- MgScInSe3 (magnesium scandium indium selenide) (space group Cmcm): DFT-HSE06 calculated least direct gap 2.27 eV, calculated band gap with spin-orbit coupling 1.86 eV
- cesium manganese ferrocyanide (Cs2MnFe(CN)6) (space group Fm-3m): DFT-r2SCAN calculated least direct gap 3.83 eV
- BaV2O5(SeO3) (space group Pnma): DFT-HSE06 calculated least direct gap 3.32 eV, calculated band gap with spin-orbit coupling 3.25 eV; vs observed: band gap 2.13 eV (powder, UV-vis diffuse reflectance)
- C8H10F3N3O3 (space group P-1): r2SCAN+rVV10 calculated least direct gap 3.63 eV
- YTaNi2Sn2 (space group Pmn21): DFT-HSE06 calculated least direct gap 0.55 eV, calculated band gap with spin-orbit coupling 0.39 eV, calculated least direct gap with spin-orbit coupling 0.53 eV
- Na3Sc3VO8 (sodium scandium vanadium oxide) (space group R-3m): DFT-HSE06 calculated least direct gap 3.08 eV
- AcPuO5 (space group Immm): DFT-r2SCAN calculated least direct gap 1.73 eV, calculated band gap with spin-orbit coupling 1.22 eV
- Na2HgPdF6 (sodium mercury palladium fluoride) (space group P1): DFT-HSE06 calculated least direct gap 3.44 eV, calculated band gap with spin-orbit coupling 3.32 eV, calculated least direct gap with spin-orbit coupling 3.39 eV